Computed values

According to r2SCAN, Mg<sub>3</sub>S<sub>2</sub>Se in P3m1 has a calculated E<sub>gap</sub> of 3.40 eV.
At the vdW-DF-cx level, tantalum molybdenum oxide (TaMoO<sub>4</sub>) in P2<sub>1</sub>/c shows a calculated E<sub>gap</sub> of 0.00 eV.
At the HSE06 level, ScN in F-43m (on the lattice of GaN) shows a calculated E<sub>gap</sub> of 3.60 eV. Experimentally, unstrained ScN (Fm-3m) has a band gap of 0.9 eV.
According to LDA, SnSiC<sub>2</sub> in P-6m2 has a calculated E<sub>gap</sub> of 0.48 eV.
At the LDA level, indium telluride (InTe) in R3m (remark: doubtful: the gap is so narrow that the bands may be crossed or inverted) shows a calculated E<sub>gap</sub> of 0.08 eV. Measurements on InTe (tetragonal TlSe-type, I4/mcm) find a band gap of 0.4 eV (77 K, scanning tunnelling spectroscopy).
According to r2SCAN, a two-dimensional (2D) nanosheet of As has a calculated E<sub>gap</sub> of 1.96 eV.
According to HSE06, a two-dimensional (2D) nanosheet of GeSe<sub>2</sub> (in-plane ε<sub>xx</sub> = ε<sub>yy</sub> = +3.2%) has a calculated E<sub>gap</sub> of 0.74 eV.
At the HSE06 level, VNF in Cmmm (remark: not the ground state) shows a calculated E<sub>gap</sub> of 0.00 eV.
According to PBEsol, yttrium indium gallium oxide (YInGa<sub>2</sub>O<sub>6</sub>) in P-3m1 has a calculated E<sub>gap</sub> of 1.89 eV.
At the HSE06@PBE level, HfSiO<sub>4</sub> in R-3m (under biaxial strain of +0.75% in the (0001) plane) shows a calculated E<sub>gap</sub> of 6.34 eV. As measured, unstrained HfSiO4 (amorphous) has a band gap of 6.0 eV.
At the r2SCAN+rVV10 level, yttrium lutetium nickel antimonide (YLu<sub>3</sub>Ni<sub>4</sub>Sb<sub>4</sub>) in P-43m shows a calculated E<sub>gap</sub> of 0.32 eV.
According to optB88-vdW, zinc phosphide (Zn<sub>4</sub>P<sub>3</sub>) in R-3m has a calculated E<sub>gap</sub> of 0.00 eV.